We ran r2SCAN on Cu incorporated on the Mg sublattice (Cu_Mg) (site 2 of 2) in ordered Mg0.5Hg0.5S in Cm (substitution level 1/8) (remark: doubtful) and found that its calculated largest E_g near the Fermi energy is 0.982 eV.

We ran TM on Re incorporated on the Ti sublattice (Re_Ti) in tetragonal strontium titanium trioxide in I4/mcm (substitution level 1/8) and found that its total magnetization of the cell is 3 μB and its maximum spin magnetic moment on a single atom is 1.857 μB.

When La6RhSn2(10-10) in P-62m (slab thickness = 22.0 Å) is calculated with PBEsol, the vacuum work function is 2.66 eV.

We ran HSE06 on Ag2SiSeTe2 in Cmc21 and found that its ΔH_f is -0.22 eV/atom.

When NbW2 in P-3m1 is calculated with r2SCAN, the N(E) within ~0.2 eV of E_F is 0.416 states/eV per atom and the average v_F is 8.133 10⁵ m/s.

When Sc5PtAu4(110) in P4/mmm (slab thickness = 7.1 Å) is calculated with r²SCAN+SOC, the vacuum work function is 3.59 eV.

We ran PBEsol on Fe incorporated on the Ni sublattice (Fe_Ni) in Y2IrNi in P4/mmm (substitution level 1/8) and found that its N(E) within ~0.4 eV of E_F is 0.595 states/eV per atom, its spin polarization P close to the Fermi level is -11.55 % and its maximum spin magnetic moment on a single atom is 1.395 μB.

We ran optB88-vdW on AuAg3In8(111) in Pm-3m (slab thickness = 7.6 Å) (remark: doubtful: it includes the strain energy of another functional's geometry) and found that its surface energy σ is 0.57 J/m².

When ordered Zr0.75Ti0.25As(11-20) in P3m1 (slab thickness = 5.6 Å) is calculated with LDA, the N(E) within ~0.2 eV of E_F is 0.552 states/eV per atom.

We ran PBEsol on the (10-10) surface of MoPd5 in P-62m (4.1 Å film) and found that its surface energy σ is 2.17 J/m².

We ran r2SCAN on Ta incorporated on the Ba sublattice (Ta_Ba) in cubic perovskite BaFeO3 (substitution level 1/8) (remark: doubtful) and found that its total magnetization of the cell is 34 μB.

When F incorporated on the B sublattice (F_B) in Pt2B in P6_3/mmc (substitution level 1/8) is calculated with PET-MAD-S 1.6 (machine-learned potential), the energy of substitution is 0.94 eV.

We ran LAK on a neutral La vacancy in MgLa2Si2 in P4/mbm (30-atom cell, from the pure elements) (remark: doubtful: it includes the strain energy of another functional's geometry) and found that its E_f is 4.22 eV.

We ran WC on Pt3Ni4 in Immm (remark: doubtful: it includes the strain energy of another functional's geometry) and found that its ΔH_f is -0.07 eV/atom.

We ran rev-vdW-DF2 on GaSe in Cmcm and found that its volume is 25.0 Å^3/atom. As measured, GaSe (P63/mmc) has a volume of 24.13 Å³/atom (diffraction).

We ran HSE06 on NiGeP3(010) in Cc (slab thickness = 10.6 Å) and found that its N(E) within ~0.2 eV of E_F is 0.164 states/eV per atom.

When a neutral Sr vacancy in Sr6Mg2N in Fm-3m (36-atom cell, from the pure elements) is calculated with HSE06 (remark: doubtful: it includes the strain energy of another functional's geometry), the E_f is 1.00 eV.

When a (100) slab of TiCo2Al (ca. 9 Å thick, in the ordered crystal's own setting, outermost Al sites occupied by Ni) is calculated with r2SCAN (remark: doubtful: the cells may be in different spin or electronic states, so their differences needn't come from the stated change), the vacuum work function is 3.99 eV.

We ran LDA on Pb incorporated on the Al sublattice (Pb_Al) in Al2C in P-3m1 (substitution level 1/18) and found that its N(E) within ~0.4 eV of E_F is 0.146 states/eV per atom.

When Zn6S5Se in Cm is calculated with r²SCAN+D3(BJ)-ATM, the calculated largest E_g near the Fermi energy is 2.102 eV and the calculated energy gap between occupied and unoccupied states is 2.102 eV.

When MgPSe3 in R-3 is calculated with PET-OMat-S+D3(BJ) (machine-learned potential), the volume is 23.2 Å^3/atom. Experiment gives it a volume of 23.91 Å³/atom (diffraction).

We ran HSE06 on Si substituting for Ga (5-fold site) in Sr2MgGa3Al4 in C222 (1 in 9) and found that its energy of substitution is 0.40 eV.

When La4B2O2N3 in Cm is calculated with TPSS (remark: doubtful: it includes the strain energy of another functional's geometry), the ΔH_f is -1.81 eV/atom.

We ran MEAM (force field) on Co4Fe3Ni in P-6m2 and found that its elastic stiffness constant C44 is 75.26 GPa, its ω_max(Γ) of the simulation cell is 314.7 cm-1, its ν_VRH is 0.337, its longitudinal sound velocity v_l (polycrystalline) is 6.053 km/s, its transverse sound velocity v_t of the polycrystalline aggregate is 3.001 km/s and its Θ_D (elastic) is 446.1 K.